Simulation summary

Calculations on Y13Gd3O24 (space group P1) with r²SCAN yield a calculated Eg of 4.41 eV.
With r²SCAN+U, we obtain for MnCrOF2 (space group P1) a calculated Eg of 1.57 eV.
With r²SCAN, we obtain for RuCaBa2Sb3 (space group Pmmm) a calculated Eg of 0.00 eV.
Calculations on orthorhombic perovskite HfSrO3 (space group Pnma) with HSE yield a calculated Eg of 5.86 eV. When HfSrO3 (Pnma) is measured, the band gap is 6.1 eV (film, spectroscopic ellipsometry).
Calculations on TiEuPrO4 (space group P4/nmm) with r²SCAN+U (remark: 4f levels left out) yield a calculated Eg of 0.00 eV.
With r²SCAN+U, we obtain for RuCr2BaO6 (space group P2/m) a calculated Eg of 0.33 eV.
With HSE, we obtain for FeNaSiBO6 (space group P2_1) a calculated Eg of 1.32 eV.
Calculations on VCsSe2 (space group I-42d) with HSE yield a calculated Eg of 1.11 eV.
With r²SCAN, we obtain for MnMgN2 (space group I-4) a calculated Eg of 0.00 eV.
With HSE, we obtain for Zr3Fe3Mn2Y4Sr4O24 (space group Cc) a calculated Eg of 2.38 eV.
With r²SCAN, we obtain for W5Si2 (space group R-3m) a calculated Eg of 0.00 eV.
Calculations on PbCsH3 (space group Pm-3m) with HSE06 with spin-orbit coupling yield a calculated Eg of 0.27 eV.
Calculations on CuCaO2 (space group C2) with r²SCAN+U yield a calculated Eg of 0.91 eV. As measured, CuCaO2 (P4/mmm) has a band gap of 1.5 eV.
Calculations on SnPb2GeTe4 (space group Imma) with r²SCAN+rVV10 (remark: without spin-orbit coupling) yield a calculated Eg of 0.22 eV.
Calculations on Fe3Ca2Si4 (space group Cmcm) with r²SCAN yield a calculated Eg of 0.00 eV.
Calculations on rhombohedral Sn2K2O3 with an optimally tuned hybrid with spin-orbit coupling yield a calculated Eg of 2.37 eV.
Calculations on CuLiTe (space group F-43m) with r²SCAN+rVV10 yield a calculated Eg of 1.38 eV.
With r²SCAN, we obtain for TiMnCa2Sr2Ge2O12 (space group P1) a calculated Eg of 1.81 eV.
Calculations on Sr5GeP2 (space group I-4) with r²SCAN yield a calculated Eg of 0.00 eV.
Calculations on IrAuO4 (space group C2/m) with r²SCAN+rVV10 yield a calculated Eg of 0.00 eV.
Calculations on K3CrH7 (space group Fmm2) with HSE yield a calculated Eg of 4.64 eV.
Calculations on TiCuO2 (space group Pmm2) with r²SCAN+U yield a calculated Eg of 0.00 eV.
Calculations on AgBO2 (space group I-4m2) with HSE yield a calculated Eg of 2.97 eV.
Calculations on SnCdLiNaS4 (space group Pc) with HSE06 with spin-orbit coupling yield a calculated Eg of 3.24 eV.